When K2C6O4Br2·2H2O in P2_1/c, No. 14 is calculated with HSE06, the optical dielectric constant is 2.97, the RI is 1.72, the linear birefringence is 0.237, the sub-bandgap reflectance is 0.071 and the electronic polarizability volume is 24.4 Å³ per formula unit.
When O6Pt3Zn in Cmmm, No. 65 is calculated with r²SCAN, the optical dielectric constant is 10.9, the ionic contribution to the dielectric constant is 4.72, the RI is 3.30, the linear birefringence is 0.714, the sub-bandgap reflectance is 0.286 and the electronic polarizability volume is 20.5 Å³ per formula unit.
We ran HSE06 on Hf2O7Sc2 in C2/m, No. 12 and found that its optical dielectric constant is 3.50, its RI is 1.87, its linear birefringence is 0.062, its sub-bandgap reflectance is 0.092 and its electronic polarizability volume is 17.3 Å³ per formula unit.
When As4CoF18 in P2_1/c, No. 14 is calculated with r2SCAN+U+rVV10 and HSE06, the optical dielectric constant is 2.13, the ionic contribution to the dielectric constant is 2.46, the RI is 1.46, the linear birefringence is 0.006, the sub-bandgap reflectance is 0.035 and the electronic polarizability volume is 20.1 Å³ per formula unit.
We ran HSE06 on Cs2PSe5 in P-1, No. 2 and found that its optical dielectric constant is 4.39, its RI is 2.10, its linear birefringence is 0.183, its sub-bandgap reflectance is 0.125 and its electronic polarizability volume is 35.1 Å³ per formula unit.
When KGaS2 (potassium gallium disulfide) in C2/c, No. 15 is calculated with HSE06, the optical dielectric constant is 3.90, the RI is 1.97, the linear birefringence is 0.089, the sub-bandgap reflectance is 0.107 and the electronic polarizability volume is 11.7 Å³ per formula unit.
When CrMg2O6Sb in P2_1/m, No. 11 is calculated with r2SCAN+U and HSE06 (remark: has imaginary modes), the optical dielectric constant is 3.93, the RI is 1.98, the linear birefringence is 0.050, the sub-bandgap reflectance is 0.109, the electronic polarizability volume is 12.0 Å³ per formula unit and the highest polar LO phonon frequency is 805 cm^-1.
When LaTaO4 (monoclinic P21/c) is measured, the electronic permittivity is 4.63 (ceramic, 300 K, infrared reflectivity fit). When LaTaO4 (lanthanum orthotantalate) in Cmc2_1, No. 36 is calculated with r²SCAN, the optical dielectric constant is 4.69, the ionic contribution to the dielectric constant is 43.1, the RI is 2.17, the linear birefringence is 0.066, the sub-bandgap reflectance is 0.136 and the electronic polarizability volume is 10.8 Å³ per formula unit.
When CuFeO5P in Pnma, No. 62 is calculated with HSE06, the optical dielectric constant is 3.93, the RI is 1.98, the linear birefringence is 0.098, the sub-bandgap reflectance is 0.108 and the electronic polarizability volume is 10.2 Å³ per formula unit.
Measurements on ZnGeP2 (chalcopyrite, I-42d) find an electronic permittivity of 10.07, a refractive index of 3.1 (mid-infrared) and a size of the birefringence of 0.04 (approximate). When ZnGeP2 (zinc germanium diphosphide) in P-4m2, No. 115 is calculated with HSE06, the optical dielectric constant is 9.88, the RI is 3.14, the linear birefringence is 0.025, the sub-bandgap reflectance is 0.267 and the electronic polarizability volume is 14.2 Å³ per formula unit.
When AgGaSeS in I212121 is calculated with r²SCAN, the optical dielectric constant is 6.93, the ionic contribution to the dielectric constant is 3.12, the RI is 2.63, the linear birefringence is 0.053, the sub-bandgap reflectance is 0.202 and the electronic polarizability volume is 14.6 Å³ per formula unit.
When CdSe5Zn4 in P3m1, No. 156 is calculated with HSE06, the optical dielectric constant is 6.01, the RI is 2.45, the linear birefringence is 0.038, the sub-bandgap reflectance is 0.177 and the electronic polarizability volume is 35.7 Å³ per formula unit.
Measurements on NH4NaSO4·2H2O (P212121) find a refractive index of 1.452 (lecontite, at 589 nm, middle principal value). When NH4NaSO4·2H2O in P212121 is calculated with r2SCAN and r2SCAN+rVV10, the optical dielectric constant is 2.16, the ionic contribution to the dielectric constant is 2.73, the RI is 1.47, the linear birefringence is 0.024, the sub-bandgap reflectance is 0.036 and the electronic polarizability volume is 10.4 Å³ per formula unit.
We ran HSE06 on H3O6P2Rb in P-1, No. 2 and found that its optical dielectric constant is 2.32, its RI is 1.52, its linear birefringence is 0.027, its sub-bandgap reflectance is 0.043 and its electronic polarizability volume is 11.6 Å³ per formula unit.
In the lab, MgGeO3 (phase not stated) shows a refractive index of 1.755 (at 589 nm, middle principal value). When post-perovskite magnesium metagermanate in Cmcm, No. 63 is calculated with r²SCAN, the optical dielectric constant is 3.65, the ionic contribution to the dielectric constant is 16.9, the RI is 1.91, the linear birefringence is 0.096, the sub-bandgap reflectance is 0.098 and the electronic polarizability volume is 5.09 Å³ per formula unit.
We ran HSE06 on Ga2MnSe3Te in P1, No. 1 and found that its optical dielectric constant is 6.70, its RI is 2.59, its linear birefringence is 0.049, its sub-bandgap reflectance is 0.196 and its electronic polarizability volume is 28.7 Å³ per formula unit.
In the lab, MnS (Fm-3m) shows an electronic permittivity of 6.2 (α) and a refractive index of 2.7 (at 589 nm, 6-coordinate polymorph). When alpha-MnS in Fm-3m is calculated with HSE06, the optical dielectric constant is 7.02, the RI is 2.65, the linear birefringence is 0.000, the sub-bandgap reflectance is 0.204 and the electronic polarizability volume is 5.50 Å³ per formula unit.
When LiN3·H2O in P6_3/mcm, No. 193 is calculated with HSE06, the optical dielectric constant is 2.52, the RI is 1.59, the linear birefringence is 0.249, the sub-bandgap reflectance is 0.052 and the electronic polarizability volume is 5.36 Å³ per formula unit.
We ran HSE06 on AlSe6Y3 in Cmc2_1, No. 36 and found that its optical dielectric constant is 6.36, its RI is 2.52, its linear birefringence is 0.051, its sub-bandgap reflectance is 0.187 and its electronic polarizability volume is 39.4 Å³ per formula unit.
When O4TiV in P2_1/c, No. 14 is calculated with r2SCAN+U and HSE06 (remark: has imaginary modes), the optical dielectric constant is 6.87, the RI is 2.62, the linear birefringence is 0.052, the sub-bandgap reflectance is 0.201, the electronic polarizability volume is 9.60 Å³ per formula unit and the highest polar LO phonon frequency is 863 cm^-1.
When Dion–Jacobson CsNdO7Ta2 in P4/mmm, No. 123 is calculated with r²SCAN (remark: has imaginary modes), the optical dielectric constant is 3.95, the RI is 1.99, the linear birefringence is 0.098, the sub-bandgap reflectance is 0.109, the electronic polarizability volume is 20.3 Å³ per formula unit and the highest polar LO phonon frequency is 921 cm^-1.
When BaCuFSe in P4/nmm, No. 129 is calculated with HSE06, the optical dielectric constant is 5.03, the RI is 2.24, the linear birefringence is 0.334, the sub-bandgap reflectance is 0.147 and the electronic polarizability volume is 11.2 Å³ per formula unit.
We ran r2SCAN and r2SCAN+rVV10 on RbGaCl4 in Pnma (remark: has imaginary modes) and found that its optical dielectric constant is 2.56, its RI is 1.60, its linear birefringence is 0.007, its sub-bandgap reflectance is 0.053, its electronic polarizability volume is 14.4 Å³ per formula unit and its highest polar LO phonon frequency is 410 cm^-1.
When CaSnSiS4 in P21/m is calculated with HSE06, the optical dielectric constant is 6.16, the RI is 2.48, the linear birefringence is 0.277, the sub-bandgap reflectance is 0.181 and the electronic polarizability volume is 24.2 Å³ per formula unit.